DFT results

tetragonal Pb<sub>4</sub>Pt in P4/nbm, tetragonal, at 4.5 GPa by PBEsol (remark: doubtful: the k-mesh, or the interpolation on it, may be too coarse) → mean density of states in a window of roughly ±0.2 eV centred on E<sub>F</sub> 0.472 states/eV per atom
rhombohedral ZnSnN<sub>2</sub> (zinc tin nitride) in R3m, rhombohedral by PBE → mean atomic volume 14.1 Å^3/atom
orthorhombic NbPb<sub>2</sub>AlO<sub>6</sub> in Amm2, orthorhombic, Amm2 order with 67% unlike pairs by PBE → v<sub>L</sub> (polycrystal) 4.933 km/s, polycrystalline transverse sound velocity 2.238 km/s, Θ<sub>D</sub> (elastic) 322.6 K
trigonal MoWSTe<sub>3</sub> in P3m1, trigonal by LDA (remark: doubtful: it includes the strain energy of another functional's geometry) → formation energy from the elements -0.35 eV/atom
Be3B2O6 in P42/mnm, -3% uniaxial strain along [100] by PBEsol → lattice parameter c 8.078 Å, mass density 3.198 g/cm^3, mean nearest-neighbor separation 1.526 Å, shortest O–neighbor distance in the first coordination shell 1.454 Å, maximum first-shell bond length around oxygen 1.479 Å, strain averaged over the two transverse directions 0.946 %
tetragonal Ni<sub>3</sub>Ru<sub>3</sub>Sc<sub>2</sub>C<sub>2</sub> in P-4m2, tetragonal by PBE → mean density of states in a window of roughly ±0.2 eV centred on E<sub>F</sub> 0.644 states/eV per atom, VRH shear modulus G 47.48 GPa, VRH Young's modulus 132.4 GPa, C<sub>11</sub> 356.5 GPa, C<sub>12</sub> 139.3 GPa, C<sub>13</sub> 137.1 GPa
orthorhombic FeSbS<sub>4</sub> in Cmmm, orthorhombic by MACE-MPA-0 (machine-learned potential) → formation energy from the elements -0.06 eV/atom
orthorhombic Bi<sub>3</sub>PbCo<sub>2</sub> in Pnnm, orthorhombic by PBE → length of lattice vector a 8.698 Å, unit-cell parameter b 17.98 Å, lattice parameter c 3.671 Å
cubic SnAuCu<sub>2</sub> in Fm-3m, cubic by PBEsol → mean atomic volume 15.5 Å^3/atom
layered LiCoO2 in R-3m, +3% biaxial strain in the (0001) plane by MACE-MPA-0 (machine-learned potential) → strain energy per atom 14.68 meV per atom, mean in-plane stress σ<sub>∥</sub> (positive = tensile) 8.284 GPa
orthorhombic ZnSn<sub>2</sub>O<sub>3</sub> in Cmme, orthorhombic by PBE (remark: doubtful: it includes the strain energy of another functional's geometry) → formation energy from the elements -1.17 eV/atom
tetragonal AlScLa<sub>2</sub>O<sub>6</sub> in I4/m, tetragonal, on the lattice of Lu2ScAlO6 by PBEsol → electron effective mass 0.61 m_0
rhombohedral CsKH<sub>6</sub>SnO<sub>6</sub> in R3, rhombohedral by PBE → calculated direct band gap 3.459 eV
tetragonal Cu<sub>2</sub>Sn<sub>3</sub>CdO<sub>6</sub> in P4mm, tetragonal, -2.25% biaxial strain in the (001) plane by r²SCAN+rVV10 → net magnetization 0.04 μB/atom
rhombohedral ZnY<sub>2</sub>O<sub>4</sub> in R3m, rhombohedral by LDA (VWN) → calculated direct band gap 2.180 eV
hexagonal Pt<sub>4</sub>MgLi in P-6, hexagonal by PBEsol → formation energy from the elements -0.49 eV/atom
tetragonal ScLiBa<sub>2</sub>O<sub>4</sub> in P4/mmm, tetragonal, +1% biaxial strain in the (001) plane, other dimensions held by PBEsol → electron effective mass 0.50 m_0
tetragonal Zr<sub>5</sub>Si<sub>3</sub> in I4/mcm, tetragonal by PET-OMat-S (machine-learned potential) → mean atomic volume 19.2 Å^3/atom; vs experimental value: Zr5Si3 (P63/mcm): volume 18.71 Å³/atom (diffraction)
LiAg2Ge in Fm-3m by LDA (VWN) → calculated bandgap energy 0.00 eV
B2 ruthenium aluminide in Pm-3m, cubic, -3% biaxial strain in the (001) plane by r2SCAN → mean atomic volume 12.8 Å^3/atom; vs experimental value: unstrained RuAl (Pm-3m): volume 13.39 Å³/atom (diffraction)
tetragonal TaSi<sub>2</sub> (tantalum disilicide) in I4/mmm, tetragonal by PBE (remark: without LO-TO splitting) → top zone-centre optical mode 338 cm-1
hexagonal HfSiC<sub>2</sub> in P6<sub>3</sub>mc, hexagonal by PBE → mean atomic volume 13.3 Å^3/atom
cubic Ir<sub>3</sub>Ge<sub>7</sub> in Im-3m, cubic, -1% uniaxial strain along [001] by r2SCAN → calculated bandgap energy 0.00 eV; vs experimental value: unstrained Ir3Ge7 (Im-3m): band gap 0 eV (a metal, no gap)
wurtzite magnesium telluride by PET-OMAD-S (machine-learned potential) → VRH shear modulus G 11.44 GPa, VRH Young's modulus 31.06 GPa, C<sub>11</sub> 52.37 GPa, C<sub>12</sub> 30.93 GPa, C<sub>13</sub> 25.38 GPa, C<sub>33</sub> 59.15 GPa